Simulation summary

Task: estimate the revTPSS result for Mo2W2GeSi7 in P4mm (-2.4% (001) biaxial strain).
Answer: D(E) averaged from about 0.4 eV below to about 0.4 eV above EF 0.136 states/eV per atom

Task: estimate the DFT (PBE) result for Nb2SnNiO8 in C2/m (+1% (001) biaxial strain).
Answer: total magnetic moment per atom 0.17 μ_B/atom

Task: estimate the GW (G0W0 from LDA) result for ordered Mg0.5Zn0.5O in P-6m2.
Answer: calculated minimum direct energy gap 4.123 eV
When Mg0.5Zn0.5O (alloy, P63mc) is measured, the band gap is 4.5 eV (film).

Q: What does DFT-LDA give for 1T-HfSe2 in P-3m1 (+1.5% (0001) biaxial strain) (remark: doubtful: the gap is so narrow that the bands may be crossed or inverted)?
A: The calculated energy band gap is 0.14 eV.
In the lab, HfSe2 (P-3m1) shows a band gap of 1.13 eV (n-type).

Q: What does SevenNet-0 (machine-learned potential) give for MgSrLi2P2O8 in P-3?
A: The Hill shear modulus is 46.59 GPa, the Hill-averaged Young's modulus is 118.2 GPa, the single-crystal elastic constant C11 is 154.0 GPa, the single-crystal elastic constant C12 is 62.95 GPa, the single-crystal elastic constant C13 is 50.15 GPa and the single-crystal elastic constant C33 is 135.5 GPa.

Task: estimate the HSE06+D3(BJ) result for InTlCs2Br6 in Fm-3m (at 1.5 GPa).
Answer: calculated energy band gap 1.92 eV

Q: What does PBE+D3(BJ) give for HfCl4 in P2/c (+4.5% [010]/[001] shear strain)?
A: The mean NN distance is 2.384 angstrom, the smallest first-neighbour distance of chlorine is 2.316 angstrom and the longest Cl–neighbour distance in the first coordination sphere is 2.660 angstrom.

Q: What does DFT (PBEsol) give for WTiO5 in Pmn21 (at 6 GPa)?
A: The unit-cell edge length a is 3.763 angstrom, the lattice constant b is 3.801 angstrom, the unit-cell parameter c is 12.39 angstrom, the theoretical density is 5.841 g cm⁻³, the mean NN distance is 1.809 angstrom and the average nearest-neighbor distance at the 5-coordinate Ti site is 1.929 angstrom.

Q: What does r2SCAN meta-GGA give for RuTiTe in F-43m (+3% (111) biaxial strain)?
A: The mean atomic volume is 19.6 A^3/atom.

Task: estimate the MACE-MPA-0 (machine-learned potential) result for Al4ZnMgS8 in F-43m (remark: without LO-TO splitting).
Answer: highest-frequency Γ mode without LO–TO splitting 412 1/cm

Task: estimate the DFT (PBEsol) result for CrCuO2 in C2/m (+0.5% (001) biaxial strain).
Answer: longest Cr–neighbour distance in the first coordination sphere 1.976 angstrom and strain perpendicular to the (001) plane -0.309 %

Task: estimate the DFT (PBEsol) result for Cs2TiF6 in P-3m1 (+1.5% biaxial strain in the (0001) plane, other dimensions held).
Answer: calculated energy band gap 5.05 eV